Computed values

Within PBEsol, NiFeB₂ in Amm2 ((001)-plane biaxial strain: -1.5%) is found to have a mean atomic volume of 7.6 Å3/atom.
PtCo in Pm3̄m was studied in LAK, where its magnetic moment per atom equals 1.26 μB per atom. Experimentally, PtCo (tetragonal, P4/mmm) has a saturation moment per atom of 1.18 μB.
GaSb (uniaxial strain ε = +3% along [111]) was studied in PBEsol, where its mean atomic volume equals 29.1 Å3/atom.
Ni₅PtCo₂ in P4/mmm was studied in revPBE, where its electronic density of states near the Fermi level (within about 0.2 eV) equals 1.410 states/eV per atom, its spin polarization near E_F equals -75.93 % and its maximum local spin moment equals 1.811 μ_B.
Within SevenNet-0 (machine-learned potential), NiPdGe₂ in Pmn2₁ ((001)-plane biaxial strain: +1.2%) is found to have a mean atomic volume of 15.1 Å3/atom.
SnSi4C5 in P3m1 was studied in GFN1-xTB (tight binding), where its electron band mass equals 0.66 mₑ.
Within PBEsol, ilmenite NbLiO₃ is found to have a mean atomic volume of 11.0 Å3/atom. In experiments on it, the volume is 11.26 Å³/atom (diffraction).
Sn₂Cu₃Pd₃ in R3m was studied in PET-OMat-S (machine-learned potential), where its heat of formation equals -0.26 eV atom⁻¹.
Ni₃Y in Pm3̄m was studied in PBEsol, where its heat of formation equals -0.22 eV atom⁻¹.
Within r²SCAN, Tl₃AsSe₂S in Cm (uniaxial strain ε = +1.6% along [001]) is found to have a hole effective mass (harmonic mean over directions) of 0.467 mₑ, an E_strained − E_unstrained of 0.432 meV per atom and a stress along the uniaxial loading direction (positive for tension) of 0.290 GPa.
Within WC, cubic TaSrO₃ is found to have a calculated bandgap of 0.00 eV.
Within MACE-MPA-0+D3(BJ) (machine-learned potential), ilmenite-type NiMnO₃ ((112̄0)-plane biaxial strain: -2.4%) is found to have an E_strained − E_unstrained of 12.49 meV per atom and a mean in-plane stress (negative in compression) of -8.667 GPa.
Within r²SCAN, Zr₃HfC₃N in R3m (+2.4% (0001) biaxial strain, out-of-plane dimension fixed) is found to have an electronic density of states near the Fermi level (within about 0.2 eV) of 0.149 states/eV per atom, an E_strained − E_unstrained of 25.83 meV per atom and a mean in-plane stress (negative in compression) of 13.16 GPa.
VWS₄ in P3̄m1 was studied in r²SCAN, where its magnetic moment per atom equals 0.15 μB per atom.
Within MACE-MPA-0 (machine-learned potential), ZnCdCaSe₃ in P3m1 (remark: doubtful: the cell is unstable against strain in DFT) is found to have a single-crystal elastic constant C11 of 51.57 GPa, a single-crystal elastic constant C12 of 33.71 GPa, a single-crystal elastic constant C13 of 28.86 GPa, a single-crystal elastic constant C33 of 70.05 GPa and a single-crystal elastic constant C44 of -5.56 GPa.
GaTiLa₂O₆ in P4/mmm (under 5 GPa) was studied in r2SCAN+rVV10, where its magnetic moment per atom equals 0.08 μB per atom.
MgAl4GeN6 in Cm (on the lattice of MgAl4ZrN6) was studied in PBEsol, where its hole effective mass (harmonic mean over directions) equals 0.645 mₑ.
B2 TlMg in Pm3̄m ((001)-plane biaxial strain: +0.75%) was studied in PET-MAD-S 1.6 (machine-learned potential), where its E_strained − E_unstrained equals 0.187 meV per atom and its mean in-plane stress (negative in compression) equals 0.149 GPa.
Within PBEsol, tetragonal TiBaO₃ ((001)-plane biaxial strain: -0.75%) is found to have an E_strained − E_unstrained of 1.567 meV per atom and a mean in-plane stress (negative in compression) of -2.566 GPa.
Within rev-vdW-DF2, ZnSn₃O₄ in Cm (remark: doubtful) is found to have a hole effective mass (harmonic mean over directions) of 3.709 mₑ.
Within PET-OMat-S (machine-learned potential), scheelite-type ThGeO₄ ((001)-plane biaxial strain: -0.75%) is found to have an E_strained − E_unstrained of 1.373 meV per atom and a mean in-plane stress (negative in compression) of -2.254 GPa.
Within SCAN, ZrTi3Si8 in Pmm2 is found to have an electronic density of states near the Fermi level (within about 0.4 eV) of 0.247 states/eV per atom.
Within PBEsol, ScNO₄ in I4₁/amd is found to have an elastic-constant Debye temperature T_D of 657.5 K.
WLi₂O₃ in C2/c was studied in PET-OMat-S (machine-learned potential) (remark: doubtful: it relaxed to a cell whose proportions differ from the given one's by over 8%), where its mean atomic volume equals 10.0 Å3/atom.